First-principles data

Crystal & Symmetry & Case & Functional & Remark & Result & lab value \\
\hline
Ru2B3 & P63/mmc & - & PW91 & - & density of states within about 0.2 eV of the Fermi level 0.199 states/eV per atom & - \\
indium(III) telluride (In$_{2}$Te$_{3}$) & #156 & - & DFT (LDA) & - & density of states within about 0.2 eV of the Fermi level 0.380 states/eV per atom; energy relative to the Imm2 structure 213.0 meV/atom & - \\
CsCl-type LiHg & Pm-3m & +0.75% uniaxial strain along [110] & DFT-PBE & - & density of states within about 0.2 eV of the Fermi level 0.298 states/eV per atom; mean Fermi velocity 12.05 10⁵ m/s; energy relative to the unstrained cell 0.166 meV/atom; uniaxial stress, positive in tension 0.361 GPa & - \\
CaHg$_{2}$As$_{2}$ & #139 & - & PBE+D3(BJ) & - & density of states within about 0.2 eV of the Fermi level 0.446 states/eV per atom & - \\
Ti$_{4}$W$_{2}$CN & #164 & - & rSCAN & - & density of states within about 0.2 eV of the Fermi level 0.814 states/eV per atom & - \\
TaSn2Se6 & P-3m1 & +1% biaxial strain in the (0001) plane & PBE+D3(BJ) & - & density of states within about 0.2 eV of the Fermi level 0.279 states/eV per atom; energy relative to the unstrained cell 2.018 meV/atom; mean in-plane stress, positive in tension 1.303 GPa & - \\
VWMoSi$_{6}$ & #42 & - & DFT-r2SCAN & - & density of states within about 0.2 eV of the Fermi level 0.311 states/eV per atom & - \\
CoCu$_{3}$ & #65 & - & DFT-PBEsol & - & density of states within about 0.2 eV of the Fermi level 0.680 states/eV per atom; spin polarisation near the Fermi level -47.96 %; shear modulus (Hill average) 70.51 GPa; Young's modulus (Hill average) 187.1 GPa; largest spin moment on one atom 1.321 μB; Poisson's ratio (Hill average) 0.327 & - \\
FeRh$_{2}$Ni & #187 & lattice fixed to that of FeCo$_{2}$Ni & DFT-PBEsol & - & density of states within about 0.2 eV of the Fermi level 1.422 states/eV per atom; mean Fermi velocity 2.923 10⁵ m/s; largest spin moment on one atom 1.373 μB & - \\
YHf$_{2}$Nb & #25 & lattice fixed to that of ScHf$_{2}$Nb & DFT-PBEsol & - & density of states within about 0.2 eV of the Fermi level 0.986 states/eV per atom; mean Fermi velocity 2.773 10⁵ m/s & - \\
Ti$_{3}$Co$_{3}$Ge$_{2}$Si & #174 & - & DFT-r2SCAN & - & density of states within about 0.2 eV of the Fermi level 0.700 states/eV per atom & - \\
Ag2In4Sn & I4mm & - & DFT-PBEsol & - & density of states within about 0.2 eV of the Fermi level 0.444 states/eV per atom & - \\
CsV$_{2}$P$_{2}$ & #139 & - & DFT-PBE & - & density of states within about 0.2 eV of the Fermi level 0.935 states/eV per atom & - \\
KScPb2O6 & Amm2 & - & LAK & doubtful & density of states within about 0.2 eV of the Fermi level 0.027 states/eV per atom & - \\
lanthanum ferrite (LaFeO$_{3}$) & #167 & 4 GPa & DFT-PBE & - & density of states within about 0.2 eV of the Fermi level 0.533 states/eV per atom; spin polarisation near the Fermi level -64.70 %; largest spin moment on one atom 2.402 μB & LaFeO3 (orthorhombic perovskite, Pnma) at ambient pressure: ordered moment = 4.6 μB (for Fe) \\
MoNbN2 & I41/amd & - & DFT-PBE & - & density of states within about 0.2 eV of the Fermi level 0.597 states/eV per atom & - \\
CoAl3 & Pm-3m & +1.2% uniaxial strain along [111] & DFT-PBEsol & - & density of states within about 0.2 eV of the Fermi level 0.377 states/eV per atom; mean Fermi velocity 5.465 10⁵ m/s; energy relative to the unstrained cell 0.982 meV/atom; uniaxial stress, positive in tension 1.960 GPa & - \\
BaSrIrO4 & I4mm & +1.5% shear strain between [100] and [001] & DFT-PBEsol & - & density of states within about 0.2 eV of the Fermi level 0.529 states/eV per atom; energy relative to the unstrained cell 0.523 meV/atom; shear stress 0.780 GPa & - \\
ZrTiMo$_{2}$Si$_{4}$ & #25 & - & DFT-PBE & - & density of states within about 0.2 eV of the Fermi level 0.558 states/eV per atom & - \\
RuTaO$_{4}$ & #65 & - & DFT-PBE & - & density of states within about 0.2 eV of the Fermi level 0.547 states/eV per atom; spin polarisation near the Fermi level -49.65 %; largest spin moment on one atom 0.773 μB & - \\
Ba$_{3}$Al$_{2}$Si$_{2}$ & #71 & - & DFT (LDA) & - & density of states within about 0.2 eV of the Fermi level 0.562 states/eV per atom & - \\
Fe$_{3}$Co$_{2}$Ni$_{3}$ & #115 & - & DFT-PBEsol & - & density of states within about 0.2 eV of the Fermi level 0.768 states/eV per atom; spin polarisation near the Fermi level -47.76 %; largest spin moment on one atom 2.586 μB & - \\
GeSc$_{2}$Se$_{2}$Te$_{2}$ & - & nanosheet & DFT-r2SCAN & - & density of states within about 0.2 eV of the Fermi level 0.220 states/eV per atom & - \\
bcc molybdenum & - & - & RPBE & - & density of states within about 0.2 eV of the Fermi level 0.630 states/eV per atom; mean Fermi velocity 7.754 10⁵ m/s; shear modulus (Hill average) 117.8 GPa; Young's modulus (Hill average) 306.7 GPa; elastic constant C11 455.8 GPa; elastic constant C12 159.4 GPa & shear modulus = 119.49 GPa (298 K), Young's modulus = 329 GPa (bcc), C11 = 463.7 GPa (single crystal, 273 K), C12 = 172.4 GPa (bcc, single crystal, 298 K) \\